First-principles data

When CdS (P63mc) is measured, the thermal conductivity is 20 W/(m K) (283 K, handbook value). With Boltzmann equation in r2SCAN, we obtain for wurtzite cadmium monosulfide (P6_3mc) a share of the lattice thermal conductivity that is tunnelling between modes at 300 K by the Boltzmann equation in r2SCAN of 0.30 %, a ratio of the best direction's lattice thermal conductivity to the worst's at 300 K by the Boltzmann equation in r2SCAN of 1.09, a lattice thermal conductivity in its worst direction at 300 K by the Boltzmann equation in r2SCAN of 12.95 W/(m K), a mean width of the phonons, as a share of their frequency, at 300 K by the Boltzmann equation in r2SCAN of 0.77 % and a mean lattice thermal conductivity in r2SCAN at 300 K of 13.3 W/(m K).
With anisotropic Eliashberg theory in r2SCAN, we obtain for Sr2Ni3Si2 (Pmma) a superconducting temperature by anisotropic Eliashberg theory in r2SCAN, with any correction for spin-orbit coupling of 1.5 K.
Calculations on LaRhTeO6 (P-31c) with r2SCAN's bands fitted to HSE06's (with spin-orbit coupling) yield a band gap of the bands used, in HSE06 with spin-orbit coupling of 4.09 eV.
With DFT-r2SCAN, we obtain for La4Pd5Cu2 (P2/m) a magnetic moment of 0.00 μB per atom.